DFT results

Q: What does DFT-LDA give for vanadium sulfide (VS2) (space group No. 166) (-0.8% isotropic strain within the (0001) plane)?
A: The volume is 15.9 Å³ per atom.

Task: estimate the DFT (PBEsol) result for intermetallic Au5In (space group No. 155).
Answer: formation energy -0.10 eV per atom

Q: What does evGW0@PBEsol give for Ca2TaNO3 (space group No. 63)?
A: The calculated smallest direct gap is 2.168 eV.

Q: What does r2SCAN meta-GGA give for cobalt platinum silicide (CoPtSi) (space group No. 216) (remark: without LO-TO splitting)?
A: The highest zone-center phonon frequency is 388 cm⁻¹.

Q: What does AM05 give for calcium copper phosphide (CaCuP) (space group No. 194) (remark: without LO-TO splitting)?
A: The highest zone-center phonon frequency is 316 cm⁻¹.

Q: What does r2SCAN-L give for Nb4CuGa (space group I422)?
A: The density of states within about 0.2 eV of the Fermi level is 0.828 states/eV per atom.

Task: estimate the PET-OMAD-S (machine-learned potential) result for SnGeSi (space group No. 12) (-2.4% isotropic strain within the (100) plane).
Answer: energy relative to the unstrained cell 10.45 meV/atom and mean in-plane stress, positive in tension -2.741 GPa

Task: estimate the CAM-B3LYP result for indium gallium aluminum arsenide (InGa2AlAs4) (space group No. 25).
Answer: calculated smallest direct gap 3.706 eV

Q: What does r2SCAN meta-GGA give for orthorhombic CsPbBr3 (ε_[010] = +1.6%, uniaxial)?
A: The volume is 38.6 Å³ per atom.
Experimentally, unstrained CsPbBr3 (Pnma) has a volume of 39.83 Å³/atom (diffraction).

Task: estimate the HSE06 hybrid DFT result for RbSrCO3F (space group No. 187) (+2% isotropic strain within the (10-10) plane).
Answer: calculated smallest direct gap 5.857 eV

Q: What does r2SCAN+D3(BJ)-ATM give for SiO2 (space group I-42d)?
A: The static dielectric constant is 3.8.
In experiments on SiO2 (amorphous, fused silica), the static permittivity is 4 (DC).

Q: What does DFT (PBEsol) give for Al4PAsSb2 (space group No. 25) (remark: doubtful)?
A: The mean electron effective mass is 0.32 electron masses.

Task: estimate the r2SCAN meta-GGA result for InB2N2P (space group No. 119).
Answer: elastic constant C33 394.9 GPa, elastic constant C44 105.4 GPa, Poisson's ratio (Hill average) 0.249, Vickers hardness (empirical estimate) 17.35 GPa, longitudinal speed of sound in a polycrystal 8.290 km/s and transverse speed of sound in a polycrystal 4.790 km/s

Q: What does DFT (PBEsol) give for MgZnO2 (space group Cmmm) (at 3 GPa)?
A: The volume is 12.1 Å³ per atom.

Q: What does HSE06 hybrid DFT give for intermetallic VMnIn (space group No. 107)?
A: The formation energy is 0.61 eV per atom.

Q: What does PBEsol+SOC give for PbMgSeTe (space group No. 160)?
A: The calculated smallest direct gap is 0.582 eV.

Task: estimate the GLLB-SC result for LiNbO3-type ZnSnO3 (space group No. 161) (ε_[1-100] = +1.5%, uniaxial).
Answer: calculated band gap 3.14 eV
As measured, unstrained ZnSnO3 (R3c) has a band gap of 3.4 eV.

Q: What does MGGAC give for intermetallic IrSn2 (space group No. 140)?
A: The density of states within about 0.2 eV of the Fermi level is 0.319 states/eV per atom.

Q: What does vdW-DF2 give for lithium tantalum niobium oxide (Li2TaNbO6) (space group No. 38) (remark: doubtful)?
A: The mean electron effective mass is 3.07 electron masses.

Task: estimate the PET-OMat-S (machine-learned potential) result for MgPb2SSe2 (space group No. 156).
Answer: shear modulus (Hill average) 25.33 GPa, Young's modulus (Hill average) 64.98 GPa, elastic constant C11 75.93 GPa, elastic constant C12 33.66 GPa, elastic constant C13 36.92 GPa and elastic constant C33 81.98 GPa

Task: estimate the Hartree-Fock result for Mg3BeN2O (space group P4/mmm).
Answer: calculated smallest direct gap 9.576 eV

Task: estimate the optPBE-vdW result for Y4GePTe2 (space group No. 10).
Answer: density of states within about 0.4 eV of the Fermi level 0.296 states/eV per atom

Task: estimate the r2SCAN meta-GGA result for tetragonal SrMoO4 (+4.5% isotropic strain within the (100) plane).
Answer: volume 15.3 Å³ per atom
As measured, unstrained SrMoO4 (I41/a) has a volume of 14.59 Å³/atom (diffraction).

Task: estimate the HSE06 hybrid DFT result for Rb2Li2TeSe (space group Imma) (-1% uniaxial strain along [001]).
Answer: calculated band gap 3.10 eV

Task: estimate the DFT (PBEsol) result for CsKBrI (space group No. 160) (ε = +2% along [0001], all other strain components zero).
Answer: calculated smallest direct gap 3.748 eV

Q: What does HSE06+D3(BJ) give for ScGeSe3 (space group No. 148) (remark: doubtful)?
A: The hole mass (harmonic mean over directions) is 0.500 m_e.

Q: What does r2SCAN meta-GGA give for Si5Se7 (space group No. 12) (remark: doubtful: it relaxed to a cell whose proportions differ from the given one's by over 8%)?
A: The bulk modulus is 23 GPa.

Q: What does PET-OMat-S (machine-learned potential) give for intermetallic TiHfZr2 (space group No. 123)?
A: The lowest optical phonon at the zone centre (negative if imaginary) is 88.77 cm⁻¹.

Q: What does HSE06+D3 give for AgNCO (space group No. 11)?
A: The lowest optical phonon at the zone centre (negative if imaginary) is 38.40 cm⁻¹.

Task: estimate the DFT (PBEsol) result for Au2Ga2P2SbAs (space group P2).
Answer: elastic Debye temperature 206.3 K

Q: What does HISS give for lanthanum oxide (La4O) (space group No. 221) (-2.4% isotropic strain within the (110) plane)?
A: The lowest optical phonon at the zone centre (negative if imaginary) is 69.72 cm⁻¹.

Q: What does DFT (PBEsol) give for rhombohedral BaTiO3 (space group No. 160) (at 8 gigapascals)?
A: The lattice constant a is 5.543 Å, the lattice constant c is 6.790 Å, the density is 6.431 g/cm³, the mean distance to the nearest neighbour is 2.094 Å, the shortest distance from Ba to its first shell of neighbours is 2.753 Å and the longest distance from Ba to its first shell of neighbours is 2.791 Å.
In the lab, BaTiO3 (R3m) at ambient pressure shows a = 5.656, c = 6.953 Å (diffraction). In the lab, BaTiO3 (perovskite, P4mm) at ambient pressure shows a density of 6.02 g/cm³.